First-principles data

crystal	symmetry	system	experiment	method	remark	result
MnO	I-4m2	-	MnO (rock-salt, Fm-3m): ordered moment 4.7 μB (for Mn)	SCAN	-	max. atomic spin moment ms 4.322 Bohr magnetons
MnTe	P6_3/mmc	+2% (0001) biaxial strain, out-of-plane dimension fixed	-	DFT (PBEsol)	-	mean NN distance 2.804 Å; d_min(Mn–first shell) 2.804 Å
AgCoSiO4	C2221	-	-	PBE+U	-	net magnetization 0.00 μB per atom
LaBi2FeO6	R3	-	-	WC	doubtful: it includes the strain energy of another functional's geometry	E_f -1.70 eV per atom
LiCaGaAs2	P3m1	-3.6% (0001) biaxial strain, out-of-plane dimension fixed	-	SevenNet-l3i5+D3(BJ) (machine-learned potential)	without LO-TO splitting	highest Γ-point phonon frequency 407 cm⁻¹
cubic SrHfO3	-	-1.6% strain applied along the [110] axis	-	DFT (PBE)	without LO-TO splitting	highest Γ-point phonon frequency 589 cm⁻¹
WSeO6	P4mm	fixed WMoO6 cell	-	DFT (PBEsol)	doubtful	mean NN distance 1.784 Å
CoNiB2	Amm2	biaxially strained by -3% in the (001) plane	-	BLYP	-	mean density of states in a window of roughly ±0.2 eV centred on EF 0.477 states/eV per atom; Fermi velocity averaged over the Fermi surface 3.629 10⁵ m/s
ZrSi3C4	R3m	-	-	GFN1-xTB (tight binding)	without LO-TO splitting	highest Γ-point phonon frequency 824 cm⁻¹
ordered In0.5Ga1.5O3	R3	+3% (0001) biaxial strain, out-of-plane dimension fixed	-	DFT-LDA	doubtful	mh* (harmonic average over directions) 1.737 m₀; E_strain 28.75 meV/atom
ordered Zr0.5Ti0.5N	C2/m	C2/m ordered phase	-	PET-OMat-S (machine-learned potential)	-	volume per atom 10.9 Å³/atom
CsCNS	Pnma	+2.4% [010]/[001] shear strain	-	r2SCAN+rVV10	-	computed lowest direct bandgap 4.573 eV
Co3NiSi4	R3	fixed Co3PtSi4 cell	-	DFT (PBEsol)	-	mean NN distance 2.343 Å; average Ni-site bond length (13 nearest neighbors) 2.581 Å
ordered Ga0.5Al0.5Sb	P3m1	+1.5% strain applied along the [1-100] axis	-	GW (G0W0@PBE)	-	computed lowest direct bandgap 0.691 eV
Cs2Zn3N2S	P6/mmm	-	-	PET-OMat-S (machine-learned potential)	-	softest optical mode frequency at q = 0 (negative if unstable) -62.44 cm⁻¹
AgCuGa2Se4	I-4	-2.25% strain applied along the [110] axis	-	GLLB-SC	-	computed Eg 0.99 eV
Ti3CN2	P-3m1	biaxially strained by +0.5% in the (0001) plane	-	DFT-LDA	-	mean density of states in a window of roughly ±0.2 eV centred on EF 0.375 states/eV per atom; E_strain 0.794 meV/atom; mean in-plane stress σ∥ (positive = tensile) 3.095 GPa
Bi5SbSe2Te7	P3m1	-	-	r2SCAN+D3(BJ)	-	volume per atom 33.2 Å³/atom
cubic BaSnO3	Pm-3m	-	volume 13.87 Å³/atom (diffraction)	DFT-LDA	-	volume per atom 13.7 Å³/atom
A15 Mo3Ga	-	+1.5% strain applied along the [001] axis	-	rSCAN	-	mean density of states in a window of roughly ±0.2 eV centred on EF 0.434 states/eV per atom
α-quartz SiO2	P3221	-3.6% uniaxial strain along [0001], other dimensions held	-	DFT (PBE)	-	E_strain 5.609 meV/atom; tension-positive uniaxial stress -3.381 GPa
Pt5HgP	P4/mmm	+3.6% biaxial strain in the (001) plane	-	DFT (PBE)	-	lattice parameter a 4.113 Å; c-axis lattice parameter 6.965 Å; density 17.01 g/cm³; mean NN distance 2.605 Å; d_min(Pt–first shell) 2.484 Å; longest Pt–neighbour distance in the first coordination sphere 2.931 Å
cubic BaZrO3	-	-	volume 14.73 Å³/atom (diffraction)	DFT (PBEsol)	-	volume per atom 14.7 Å³/atom
WSSe	-	sheet, +2% uniaxial strain along a shortest lattice vector	-	r2SCAN meta-GGA	-	conduction-band effective mass 0.29 m₀